Computed values

Mg2V2O7 (C2/m) / r²SCAN / V/N: 12.0 Å3/atom [expt.: Mg2V2O7 (P-1): volume = 12.13 Å³/atom (diffraction)]
β-NaFeO2-type zinc germanium dinitride / the study of doping limits (r²SCAN, against HSE06's band edges) / p-type Fermi level limit above Ev: 1.24 eV / EC − EF at the n-type doping limit: -0.02 eV
Ra3Pd2 (0001) surface (P63/mmc) / r²SCAN / surface energy per unit area: 0.20 J m-2
Lu2MgGeO6 (P21/c) / HSE / calculated direct band gap: 6.56 eV / mass density: 8.46 g/cm^3 / E_compound − E_competing phases: 26 meV/atom
rock-salt lanthanum monoarsenide (Fm-3m) / HSE / calculated energy band gap: 0.00 eV
Cu2CdSnTe3Se (Cm) / r²SCAN+rVV10 / bulk modulus: 54 GPa
Hf3Te2 (I4/mmm) / r²SCAN+rVV10 / net magnetic moment μ: 0.00 μB per atom
CsScS2 (11-26) surface (R-3m) / r²SCAN+rVV10 / surface energy per unit area: 0.59 J m-2
PtTe4 (P2/m) / r²SCAN+rVV10 / formation energy from the elements: -0.16 eV atom⁻¹
Mg3MnO5 (C2/m) / HSE / V/N: 9.9 Å3/atom
Na7O2(PO4) (Cm) / GGA-PBEsol / formation energy from the elements: -1.76 eV atom⁻¹
Zn3Se2S (Cc), Li-on-Zn substitution / the study of a defect in DD-RSH-CAM (with r²SCAN+rVV10's lattice and size correction) / donor ionisation energy EC − ED calculated with DD-RSH-CAM: 3.01 eV / acceptor charge transition level (CTL) of the defect above EV in DD-RSH-CAM: 0.38 eV / deepest defect level from the nearest band edge (DD-RSH-CAM): 0.38 eV